Within HSE06 hybrid DFT, a nanosheet of WSSe in P3̄m1 (2 layers) is found to have a theoretical Eg of 1.63 eV. Experimentally, WSSe (P3m1) has an optical gap of 1.89 eV (film, 1 layer, 4 K, reflectance contrast and photoluminescence).
the Si₂CGe (100) surface in P4̄m2 (8.7 Å film) was studied in DFT (PBEsol), where its surface formation energy equals 0.94 J/m^2.
Within DFT (PBEsol), an As dopant on a Ge site (AsGe) in GeSi₁₁ in P3m1 (1 in 4) (remark: doubtful) is found to have a total magnetic moment per cell of 0.181 μ_B and a highest spin magnetic moment among all atomic sites of 0.005 μ_B.
A Zn dopant on a Ga site (ZnGa) in a sheet of InGaTe₂ (1 in 9) was studied in DFT (PBE) (remark: doubtful), where its total magnetic moment per cell equals 0.500 μ_B and its highest spin magnetic moment among all atomic sites equals 0.036 μ_B.
A nanosheet of W₂Se₃Te in Pmc2₁ (1 layer) was studied in HSE06@PBE, where its theoretical Eg equals 1.93 eV.
lanthanum indate (LaInO₃) in R3̄c was studied in DFT (PBEsol), where its density equals 7.186 g/cm^3, its mean nearest-neighbor separation equals 2.184 Å, its a-axis lattice constant equals 5.885 Å, its c-axis lattice parameter equals 13.95 Å and its mean bond length at the In site for 6-fold coordination equals 2.150 Å.
the YSc₄N₅ (100) surface in C2/m (18.8 Å film) was studied in DFT (PBE), where its mean nearest-neighbor separation equals 2.174 Å, its distance between the top and bottom atomic planes of the slab equals 17.30 Å and its minimum nearest-neighbour distance equals 2.016 Å.
The (101) surface of φ-AgIn2 in I4/mcm (6.7 Å film) was studied in WC (remark: doubtful), where its density of states within about 0.2 eV of the Fermi energy equals 0.491 states/eV per atom.
Within DFT (PBE), Hg substituting for Al (site 1 of 2) in InGa3Al2N6 in P3m1 (1 in 6) (remark: doubtful: the moment doesn't fit the electron count, so bands are partly filled on this k-mesh) is found to have a total magnetic moment per cell of 0.739 μ_B and a highest spin magnetic moment among all atomic sites of 0.049 μ_B.
Within vdW-DF2, a vanadium dopant on a Mo site in a sheet of WMoS₄ (under +2% of biaxial strain in its plane, 25% V) (remark: doubtful: the k-mesh, or the interpolation on it, may be too coarse) is found to have a total magnetic moment per cell of 0.500 μ_B and a highest spin magnetic moment among all atomic sites of 0.310 μ_B.
Within DFT (PBE), Cs2SnBr2I4 in Imm2 is found to have an atomic volume of 46.0 Å³ per atom.
Within DFT (PBE), the fluorite-type nickel disilicide (111) surface (9.3 Å film) (remark: doubtful: it includes the strain energy of another functional's geometry) is found to have a surface formation energy of 1.00 J/m^2.
Within DFT-LDA, the (100) surface of Pb4SnS5 in I4/mmm (8.5 Å film) is found to have an E_vac − E_CBM of 3.69 eV.
ScAlN2 in Pmmm (under +1.6% of biaxial strain in the (100) plane ({110} on the underlying cubic axes)) was studied in HSE03, where its theoretical widest DOS gap near the Fermi level EF equals 1.570 eV and its theoretical HOMO-LUMO energy gap ΔEHL equals 1.570 eV.
PdNi₂ in P3̄m1 was studied in EAM (force field), where its bulk modulus B0 equals 144 GPa.
Within DFT (PBEsol), the ScTlSe₂ (112̄0) surface in R3̄m (3.9 Å film) is found to have a theoretical Eg of 1.98 eV.
Within DFT (PBEsol), a Si dopant on a Sb site (SiSb) (next to 1 Al and 3 Ga) in GaAl₂Sb₃ in P3m1 (1 in 12) is found to have a substitutional energy of 0.88 eV.
GeSiO₄ in C2 was studied in PBEsol0, where its theoretical Eg equals 6.56 eV.
Within DFT (PBEsol), a neutral O vacancy defect (VO) (site 1 of 4) in Ba₃HfZr₂O₉ in P2/m (30-atom cell, from the pure elements) is found to have a formation energy E_f of 6.78 eV.
A neutral As-on-P antisite (AsP) in Al₄AsSb₂P in Pm (32-atom cell) was studied in r2SCAN meta-GGA, where its mean radial shift ⟨Δr⟩ of the defect's first neighbours (negative if inward) equals 0.063 Å and its largest atomic shift in the host crystal equals 0.066 Å.
In₄AlAs₅ in R3m was studied in DFT (PBE), where its a-axis lattice constant equals 4.313 Å, its c-axis lattice parameter equals 52.80 Å, its density equals 5.042 g/cm^3, its mean nearest-neighbor separation equals 2.614 Å and its minimum nearest-neighbour distance equals 2.478 Å.
the AuAg (112̄0) surface in P6̄m2 (5.7 Å film) was studied in SevenNet-0 (machine-learned potential), where its surface formation energy equals 0.86 J/m^2.
Within PBE+D3(BJ), Sb substituting for Te (site 5 of 5) in CdHg6Se2Te5 in R3m (20% Sb) is found to have a theoretical HOMO-LUMO energy gap ΔEHL of 0.000 eV.
A Ga dopant on a Sn site (GaSn) in SnGe in R3̄m (1 in 14) was studied in DFT (PBE), where its substitutional energy equals -0.19 eV.